Computed values

Formula & Symmetry & Case & Functional & Remark & me* [m_e] & measured \\
\hline
Sn4S2SeTe & Pm, No. 6 & - & DFT (LDA) & - & 0.25 & - \\
Ga4TeSeS2 & P3m1 & - & PBE+D3(BJ) & doubtful: the gap is so narrow that the bands may be inverted & 0.15 & - \\
SrCa2Zr2Nb2O12 & R-3m & - & DFT-PBEsol & - & 0.54 & - \\
BiLiI4 & Imma, No. 74 & +1% biaxial strain in the (001) plane, other dimensions held & DFT-r2SCAN & - & 0.41 & - \\
SnC2O6 & C222 & - & SCAN & - & 0.60 & - \\
GaInP2 & Cm, No. 8 & at 1 GPa & DFT-PBEsol & - & 0.09 & GaInP2 (alloy, F-43m): electron mass = 0.092 m_e (film, optically detected cyclotron resonance) \\
AlGaSc2O6 & P-6m2, No. 187 & -2.25% uniaxial strain along [1-100], other dimensions held & DFT-r2SCAN & - & 0.60 & - \\
ZnGeP2 & Pna21, No. 33 & - & PBE+D3 & - & 0.35 & - \\
beta-Si3N4 & - & +1.5% shear strain between [1-100] and [11-20] & GFN1-xTB (tight binding) & - & 1.27 & Si3N4 (amorphous): electron mass = 0.5 m_e (film, approximate value) \\
InSc2BN4 & P2/m, No. 10 & - & DFT-r2SCAN & - & 0.33 & - \\
Co3LaB4O12 & R32, No. 155 & +2% biaxial strain in the (0001) plane & DFT-PBEsol & - & 1.71 & - \\
FeKSe2 & C2/c, No. 15 & -0.75% biaxial strain in the (001) plane & DFT-PBEsol & doubtful: the gap is so narrow that the bands may be inverted & 2.06 & - \\
BiTeF & P63mc, No. 186 & - & DFT (LDA) & - & 0.26 & - \\
AlGa5As6 & Cm, No. 8 & - & PBE+D3 & - & 0.03 & - \\
NbBiPb2O6 & Pmm2, No. 25 & at 2 GPa & DFT-PBEsol & - & 0.50 & - \\
Sn2ZrHfS8 & C2/m, No. 12 & -0.5% uniaxial strain along [010] & DFT-PBE & - & 0.21 & - \\